Computed values

1. ordered Na₀.₂₅Li₀.₇₅H (space group No. 47), biaxial ε_∥ = +1.5%, (100) plane: DFT (PBE) static dielectric constant 44.3
2. ordered In₀.₇₅Al₀.₂₅N (space group No. 12), ε_[001] = +1%, uniaxial: DFT (PBEsol) lattice constant a 10.11 Å, lattice constant b 4.535 Å, lattice constant c 9.116 Å, density 7.629 g/cm³, mean distance to the nearest neighbour 2.165 Å, shortest distance from Al to its first shell of neighbours 2.076 Å
3. YScN₂ (space group No. 123), at the lattice parameters of ScInN₂: DFT-LDA bulk modulus 260 GPa
4. AlBiPAs (space group No. 156), at the lattice parameters of InAlPAs: DFT (PBEsol) density of states within about 0.2 eV of the Fermi level 0.230 states/eV per atom, mean Fermi velocity 6.664 10⁵ m/s
5. V₃HfSi₄ (space group No. 25), biaxial ε_∥ = -2%, (100) plane: DFT (PBE) lattice constant a 3.259 Å, lattice constant b 7.713 Å, lattice constant c 4.552 Å, density 6.438 g/cm³, mean distance to the nearest neighbour 2.539 Å, shortest distance from V to its first shell of neighbours 2.489 Å
6. defect chalcopyrite Ga₂ZnS₄, biaxial ε_∥ = +1%, (001) plane: HSE06@PBE theoretical smallest direct gap 3.396 eV
7. Zn₂CdMgS₄ (space group No. 156), ε_[0001] = +3%, uniaxial: DFT (PBEsol) volume 21.6 Å³/atom
8. WNbS₂Se₂, nanosheet, -0.5% uniaxial strain along the shortest lattice vector: DFT (PBEsol) density of states within about 0.2 eV of the Fermi level 0.537 states/eV per atom, energy relative to the unstrained cell 0.320 meV/atom, uniaxial stress, positive in tension -0.568 N/m
9. SbB₇N₈ (space group No. 187): DFT-LDA density of states within about 0.4 eV of the Fermi level 0.110 states/eV per atom
10. Si₃GeN₄SeO (space group No. 1), ordered P1 structure with 42% unlike-atom pairs: DFT (PBEsol) volume 13.2 Å³/atom
11. B4SbP3 (space group P-43m): DFT (PBEsol) shear modulus (Hill average) 132.9 GPa, Young's modulus (Hill average) 306.9 GPa, elastic constant C11 290.9 GPa, elastic constant C12 76.81 GPa, elastic constant C44 153.6 GPa
12. FeB₄ (space group No. 58), pressurized to 10 GPa: DFT (PBE) volume 7.0 Å³/atom [experiment: FeB4 (Pnnm) at ambient pressure: volume 7.28 Å³/atom (diffraction)]
13. Pt₂Ti₂SiGe (space group No. 115): DFT (PBEsol) elastic Debye temperature 348.4 K
14. Ga₂CuSiN₄ (space group No. 187), biaxial ε_∥ = +2.25%, (0001) plane: PBE+D3 density of states within about 0.2 eV of the Fermi level 0.192 states/eV per atom
15. cubic NbBaO₃: DFT (PBEsol) (remark: doubtful) density of states within about 0.2 eV of the Fermi level 0.243 states/eV per atom
16. MoW₂N₃ (space group No. 187): DFT (PBEsol) lowest optical phonon at the zone centre (negative if imaginary) 85.38 cm⁻¹
17. FeMg₃Na₃Ge₄ (space group No. 186): DFT (PBE) magnetic moment 0.15 μB/atom
18. HgZnTe2 (space group P3m1): WC lowest optical phonon at the zone centre (negative if imaginary) 25.41 cm⁻¹
19. Li2SrNb2O7 (space group I4/mmm), +1% biaxial strain in the (001) plane: PET-OMat-S (machine-learned potential) energy relative to the unstrained cell 2.293 meV/atom, mean in-plane stress, positive in tension 2.949 GPa
20. B₃AlIn₂N₆ (space group No. 157): SevenNet-l3i5 (machine-learned potential) (remark: without LO-TO splitting) highest zone-center phonon 1091 cm-1
21. rhombohedral TiBaO₃: DFT (PBEsol) (remark: doubtful: it includes the strain energy of another functional's geometry) energy relative to the C2221 structure -7.74 meV/atom
22. BiSbSTe₂, nanosheet, biaxial in-plane strain ε = +0.5%: TPSS electron affinity 4.52 eV
23. SnO₂ (space group No. 180): WC (remark: doubtful: it includes the strain energy of another functional's geometry) formation energy -1.27 eV/atom [experiment: SnO2 (P42/mnm): formation enthalpy -577.6 kJ/mol (298 K)]
24. Pb3ZnTe4 (space group Cmmm): PET-MAD-S 1.6 (machine-learned potential) formation energy -0.41 eV/atom
25. WZ InAs: DFT (PBE) (remark: doubtful) elastic constant C44 20.00 GPa, Poisson's ratio (Hill average) 0.297, Vickers hardness (empirical estimate) 3.474 GPa, longitudinal speed of sound in a polycrystal 3.863 km/s, transverse speed of sound in a polycrystal 2.075 km/s, elastic Debye temperature 223.3 K [experiment: InAs (F-43m): Poisson's ratio 0.3, longitudinal speed of sound 4.2 km/s, transverse speed of sound 2.35 km/s; InAs (sphalerite, F-43m): microindentation hardness 330 kgf/mm², Debye temperature 249 K]
26. Co₂Mo (space group No. 227): DFT (PBEsol) volume 11.6 Å³/atom
27. wurtzite BP, pressurized to 7.5 GPa: r2SCAN meta-GGA static dielectric constant 8.8 [experiment: BP (phase not stated) at ambient pressure: static permittivity 11 (zero frequency)]
28. SnTiPb₂O₆ (space group No. 123): BLYP+U volume 13.8 Å³/atom
29. PtCoGeSi (space group No. 4): DFT (PBE) volume 13.8 Å³/atom
30. AuAlI4 (space group R-3m): PBE+D3(BJ) density of states within about 0.2 eV of the Fermi level 0.905 states/eV per atom
31. PdCoNi6 (space group P4/mmm): MACE-MPA-0 (machine-learned potential) formation energy 0.02 eV/atom
32. SnZrSr₂O₆ (space group No. 38): MACE-MPA-0+D3(BJ) (machine-learned potential) (remark: without LO-TO splitting) highest zone-center phonon 762 cm-1